We ran GFN1-xTB (tight binding) on TaSi₄C₅ (Cm) (remark: without LO-TO splitting) and found that its highest Γ-point phonon frequency is 791 1/cm.

When W2MoSi6 (C2/m) (+1% biaxial strain in the (010) plane, other dimensions held) is calculated with r²SCAN (remark: without LO-TO splitting), the highest Γ-point phonon frequency is 436 1/cm.

When Sn₂Ca₂SrBa (Pmn2₁) is calculated with PET-OMAD-S (machine-learned potential) (remark: without LO-TO splitting), the highest Γ-point phonon frequency is 176 1/cm.

We ran GGA-PBEsol on ordered Ge₀.₂₅Si₀.₇₅ (R3m) (remark: without LO-TO splitting) and found that its highest Γ-point phonon frequency is 499 1/cm. Measurements on Ge0.25Si0.75 (diamond-type random alloy, Fd-3m) find a highest zone-centre phonon of 502 cm⁻¹ (film, 300 K, Raman scattering).